{"compound": "MnHgPI", "space_group": "P3m1", "method": "PBE", "remark": "doubtful", "density of states N(E) averaged over approximately E_F ± 0.2 eV [states/eV per atom]": 0.259, "spin polarisation of the electronic states near the Fermi level [%]": 57.04}
{"compound": "Pb₂STe", "space_group": "C2/m", "system": "+3% uniaxial strain along [001]", "method": "PBEsol", "total energy per atom referenced to zero strain [meV per atom]": 4.390, "uniaxial stress σ (positive in tension) [GPa]": 1.640}
{"compound": "InAlSb₂", "space_group": "P3m1", "system": "-0.75% uniaxial strain along [11-20]", "method": "HSE06@PBE", "calculated minimum direct band gap [eV]": 0.965}
{"compound": "MgCr₂O₄", "space_group": "I4₁/amd", "system": "+3% biaxial strain in the (001) plane", "method": "LDA", "CBM effective mass [m₀]": 0.85}
{"compound": "Pd₂Ni₂GeSi₃", "space_group": "Pm", "method": "PBEsol", "density of states N(E) averaged over approximately E_F ± 0.2 eV [states/eV per atom]": 0.327}
{"compound": "CoPtPdNi", "space_group": "Pmmm", "method": "optB86b-vdW", "enthalpy of formation [eV per atom]": -0.01}
{"compound": "WMoO₆", "space_group": "P2₁/m", "method": "rVV10", "enthalpy of formation [eV per atom]": -2.17}
{"compound": "CdPb₄Se₅", "space_group": "I4̄m2", "method": "PBE", "remark": "doubtful", "hole effective mass (harmonic mean over directions) [m₀]": 0.632}
{"compound": "Ni2In2SnSb", "space_group": "P-4m2", "method": "MACE-MPA-0 (machine-learned potential)", "lowest zone-centre optic mode frequency (negative when imaginary) [1/cm]": 63.79}
{"compound": "L12 Ni3Mn", "space_group": "Pm-3m", "method": "PET-OMat-S (machine-learned potential)", "lowest zone-centre optic mode frequency (negative when imaginary) [1/cm]": 211.1}
{"compound": "SnSiGe₂", "space_group": "P6₃mc", "system": "-1.6% biaxial strain in the (0001) plane", "method": "PBEsol", "unit-cell parameter a [Å]": 4.057, "length of lattice vector c [Å]": 13.65, "calculated density [g/cm³]": 4.986, "⟨d_NN⟩ [Å]": 2.463, "shortest center-to-vertex distance in the Ge coordination polyhedron [Å]": 2.420, "first-shell Ge bond distance (max.) [Å]": 2.630}
{"compound": "sphalerite ZnTe", "measured": "shear modulus = 23.5 GPa, Young's modulus = 61.1 GPa, C11 = 71.34 GPa (cubic, single crystal, 298 K), C12 = 40.7 GPa (300 K), C44 = 31.2 GPa (300 K)", "method": "PBEsol", "G_H [GPa]": 24.17, "Young's modulus (Voigt–Reuss–Hill average) [GPa]": 62.58, "elastic stiffness c11 [GPa]": 71.56, "elastic stiffness c12 [GPa]": 40.24, "elastic stiffness c44 [GPa]": 32.35}
{"compound": "Hf₃P₂S₃", "space_group": "P6̄2m", "method": "MACE-MPA-0 (machine-learned potential)", "elastic stiffness c44 [GPa]": 4.95, "ν_H": 0.381}
{"compound": "GeSi₂", "space_group": "Imm2", "system": "at 1 GPa", "method": "r2SCAN", "remark": "without LO-TO splitting", "highest Γ-point phonon frequency [1/cm]": 493}
{"compound": "InAl₃Sb₂As₂", "space_group": "C2", "method": "PBEsol", "CBM effective mass [m₀]": 0.08}
{"compound": "Be₃MnAu₃Cd", "space_group": "R3", "method": "PBE", "density of states N(E) averaged over approximately E_F ± 0.4 eV [states/eV per atom]": 0.342, "largest local spin magnetic moment μ_spin [μB]": 3.572}
{"compound": "RuCoSn2", "space_group": "P21", "system": "+1% biaxial strain in the (010) plane", "method": "SevenNet-0 (machine-learned potential)", "V/N [Å^3/atom]": 17.0}
{"compound": "Sb₂Te₃", "system": "2D form, -1% biaxial strain in its plane", "method": "PBE", "E_vac − E_VBM [eV]": 4.94}
{"compound": "AuIn₂", "space_group": "R3m", "system": "+1.5% uniaxial strain along [0001]", "measured": "unstrained AuIn2 (Fm-3m): band gap = 0 eV (a metal, no gap)", "method": "PW91", "calculated band-gap energy [eV]": 0.00}
{"compound": "Li₄TeO₅", "space_group": "P1̄", "system": "-3% biaxial strain in the (010) plane", "method": "PBE0@PBE", "calculated minimum direct band gap [eV]": 5.707}
{"compound": "body-centered cubic Ti", "measured": "a = 3.306 Å (β, bcc, high-temperature phase, above 880 °C), density = 4.4 g/cm³ (β, bcc, high-temperature phase)", "method": "PBE", "unit-cell parameter a [Å]": 3.255, "calculated density [g/cm³]": 4.610, "⟨d_NN⟩ [Å]": 2.819, "shortest center-to-vertex distance in the Ti coordination polyhedron [Å]": 2.819, "first-shell Ti bond distance (max.) [Å]": 2.819}
{"compound": "Ru2CB", "space_group": "R-3m", "method": "r2SCAN", "enthalpy of formation [eV per atom]": 0.47}
{"compound": "Nb₃Al₅", "space_group": "Pmmm", "method": "PBEsol", "V/N [Å^3/atom]": 16.0}
{"compound": "Sn3C2Ge", "space_group": "P3m1", "system": "at 2 GPa", "method": "r2SCAN+rVV10", "remark": "doubtful", "density of states N(E) averaged over approximately E_F ± 0.4 eV [states/eV per atom]": 0.155}
{"compound": "TaW₄C₅", "space_group": "P6̄m2", "system": "+4.5% biaxial strain in the (0001) plane, other dimensions held", "method": "PBEsol", "calculated band-gap energy [eV]": 0.00}
{"compound": "NiCoS₂", "space_group": "P3̄m1", "method": "RPBE", "density of states N(E) averaged over approximately E_F ± 0.2 eV [states/eV per atom]": 0.848, "average band velocity magnitude at E_F [10⁵ m/s]": 3.073}
{"compound": "InTe", "space_group": "P6₃/mmc", "system": "-2.4% biaxial strain in the (0001) plane", "method": "PBE+D3(BJ)", "remark": "without LO-TO splitting", "highest Γ-point phonon frequency [1/cm]": 210}
{"compound": "Co2FeSi", "space_group": "Fm-3m", "method": "PET-OMat-S (machine-learned potential)", "remark": "without LO-TO splitting", "highest Γ-point phonon frequency [1/cm]": 297}
{"compound": "In₂GaAlN₄", "space_group": "P3m1", "method": "PBE", "G_H [GPa]": 70.53, "Young's modulus (Voigt–Reuss–Hill average) [GPa]": 182.0, "elastic stiffness c11 [GPa]": 240.6, "elastic stiffness c12 [GPa]": 96.14, "elastic stiffness c13 [GPa]": 84.40}
{"compound": "Ru₂FeV", "space_group": "Fm3̄m", "method": "SevenNet-l3i5 (machine-learned potential)", "V/N [Å^3/atom]": 13.5}
{"compound": "rock-salt TiN", "space_group": "Fm-3m", "system": "-0.75% biaxial strain in the (110) plane", "method": "PBE", "density of states N(E) averaged over approximately E_F ± 0.2 eV [states/eV per atom]": 0.420, "average band velocity magnitude at E_F [10⁵ m/s]": 7.055, "total energy per atom referenced to zero strain [meV per atom]": 2.122, "avg. in-plane stress (+ = tension) [GPa]": -4.544}
{"compound": "Na₃P", "space_group": "Fm3̄m", "system": "on the lattice of Na3As", "method": "PBEsol", "⟨d_NN⟩ [Å]": 3.071, "mean distance between the phosphorus site and the 8 closest atoms [Å]": 3.071}